Simulation summary

wurtzite aluminum nitride (11$\bar{2}$0) (P6$_3$mc, no. 186) (9.3 Å thick film) was studied in HSE06, where its calculated direct gap E$_g$,dir equals 4.239 eV. Experiment gives bulk AlN (P63mc) a band gap of 6.23 eV (300 K).
Within PBE, α-sodium disulfide (10$\bar{1}$0) (4.4 Å thick film) is found to have a calculated direct gap E$_g$,dir of 1.565 eV.
CdZn$_2$SSe$_2$ (P3m1, no. 156) was studied in PBEsol, where its calculated direct gap E$_g$,dir equals 1.103 eV.
Within r2SCAN+D3(BJ), CsTlClI (110) (P4mm, no. 99) (6.8 Å thick film) is found to have a calculated direct gap E$_g$,dir of 3.881 eV.
Within HSEsol, SnSiO$_4$ (100) (I$\bar{4}$, no. 82) (7.9 Å thick film) is found to have a calculated direct gap E$_g$,dir of 4.847 eV.
A (010) slab of HfZrO$_4$ (HZO) (Pc, no. 7) (5.1 Å thick film) was studied in PBE, where its calculated direct gap E$_g$,dir equals 3.439 eV.
Within PBE+D3(BJ), Ag$_2$Na$_2$OTe (100) (Cmm2, no. 35) (16.3 Å thick film) is found to have a calculated direct gap E$_g$,dir of 1.581 eV.
scheelite-type calcium tungstate (001) (8.6 Å thick film) was studied in PBE, where its calculated direct gap E$_g$,dir equals 3.991 eV.
Within PBEsol, a (10$\bar{1}$0) slab of quartz (silica) (P3$_1$21, no. 152) (15.9 Å thick film) is found to have a calculated direct gap E$_g$,dir of 2.510 eV. As measured, bulk SiO2 (P42/mnm) has an optical gap of 8.75 eV (single crystal, 290 K, optical absorption threshold).
Within r2SCAN, Ga$_2$S$_3$ (gallium(III) sulfide) (R$\bar{3}$, no. 148) is found to have a calculated direct gap E$_g$,dir of 1.164 eV. As measured, Ga2S3 (monoclinic, Cc) has a band gap of 3.05 eV (single crystal, 300 K, thermoreflectance).
Within PBE, monoclinic aluminum niobate (100) (C2/m, no. 12) (11.7 Å thick film) is found to have a calculated direct gap E$_g$,dir of 3.370 eV.
Within PBE0@PBE, a (110) film of AlAs (aluminum arsenide) (approx. thickness 8 Å, Sb instead of the outermost As) is found to have a calculated direct gap E$_g$,dir of 2.145 eV.
orthorhombic SrCuO$_2$ (001) (8.0 Å thick film) was studied in PBEsol, where its calculated direct gap E$_g$,dir equals 0.534 eV. Experimentally, SrCuO2 (Cmcm) has an optical gap of 1.42 eV (roughly, for light polarised along the Cu–O chains, at 300 K, by optical absorption and photoreflectance, on a single crystal).
Within HSE06@PBE, AlBNP (11$\bar{2}$0) (P3m1, no. 156) (7.9 Å thick film) is found to have a calculated direct gap E$_g$,dir of 2.491 eV.
BiSbSe$_2$Te (R3m, no. 160) was studied in TPSS, where its calculated direct gap E$_g$,dir equals 0.413 eV. In experiments on BiSbSe2Te (tetradymite solid solution, R-3m), the band gap is 0.3 eV (77 K, scanning tunneling spectroscopy).
A sheet of WS$_2$ (tungsten disulfide) (P6$_3$/mmc, no. 194) (1 monolayer) was studied in optB88-vdW, where its calculated direct gap E$_g$,dir equals 1.933 eV. As measured, bulk WS2 (P63/mmc) has a smallest direct gap of 2.0 eV (300 K, A exciton transition energy, exciton binding not added).
Within HSE06@PBE, a (11$\bar{2}$0) slab of magnesium zinc telluride (MgZnTe$_2$) (P3m1, no. 156) (4.5 Å thick film) is found to have a calculated direct gap E$_g$,dir of 3.515 eV.
gallium aluminum phosphide (Ga$_3$Al$_2$P$_5$) (R3m, no. 160) was studied in PBE, where its calculated direct gap E$_g$,dir equals 1.736 eV.
Within HSEsol, cubic boron nitride (110) (6.4 Å thick film) is found to have a calculated direct gap E$_g$,dir of 3.941 eV. Experimentally, BN (hexagonal (h-BN), P63/mmc) has a smallest direct gap of 6.45 eV (film, doped, 300 K, photocurrent excitation spectroscopy).
A (110) slab of barium sulfide (Ba$_2$S$_3$) (I4$_1$md, no. 109) (6.5 Å thick film) was studied in PBE+D3(BJ), where its calculated direct gap E$_g$,dir equals 1.690 eV.
SbPbAsO$_6$ (11$\bar{2}$0) (P312, no. 149) (10.4 Å thick film) was studied in PBEsol, where its calculated direct gap E$_g$,dir equals 2.593 eV.
Within HSE06@PBE, Sn$_2$GeSeTe$_2$ (11$\bar{2}$0) (P3m1, no. 156) (8.5 Å thick film) is found to have a calculated direct gap E$_g$,dir of 1.011 eV.
wurtzite gallium arsenide (10$\bar{1}$0) (P6$_3$mc, no. 186) (7.0 Å thick film) was studied in PBE0@PBE, where its calculated direct gap E$_g$,dir equals 2.465 eV. In experiments on bulk GaAs (F-43m), the band gap is 1.42 eV (300 K, bulk).
A sheet of ZrSeTe (R3m, no. 160) (2-layer-thick film) was studied in PW91, where its calculated direct gap E$_g$,dir equals 0.566 eV.
Within HSE06, a (100) film of CsHF2 (about 9 Å thick (on the ordered crystal's own axes), with Br for the outermost F) is found to have a calculated direct gap E$_g$,dir of 5.289 eV.
A (110) slab of HfTiO$_4$ (hafnium titanate) (I4$_1$md, no. 109) (9.4 Å thick film) was studied in PW91, where its calculated direct gap E$_g$,dir equals 2.868 eV.
Cu4TiS4 (I-42m) was studied in PBE, where its calculated direct gap E$_g$,dir equals 1.743 eV.
Within HSEsol, the (110) surface of alpha-SnS (Pnma) (9.5 Å film) is found to have a calculated direct gap E$_g$,dir of 1.445 eV. In experiments on bulk SnS (orthorhombic puckered-layer (Pmcn), Pnma), the smallest direct gap is 1.28 eV (300 K, polarized reflection/transmission).
Within PBE, rutile TiO2 (P42/mnm) is found to have a calculated direct gap E$_g$,dir of 1.851 eV. In experiments on TiO2 (P42/mnm), the smallest direct gap is 3.2 eV (rutile).
LaSiGeTaO8 (I-4m2) was studied in PBEsol, where its calculated direct gap E$_g$,dir equals 3.232 eV.
Within r2SCAN, GaAlSb2 (R3m) is found to have a calculated direct gap E$_g$,dir of 0.514 eV.
A sheet of 1T-tin diselenide (2-layer-thick film) was studied in PBEsol+D3(BJ)+SOC, where its calculated direct gap E$_g$,dir equals 0.890 eV. Measurements on bulk SnSe2 (CdI2 type, P-3m1) find a smallest direct gap of 1.97 eV (single crystal, 77 K, allowed direct transitions, optical absorption edge).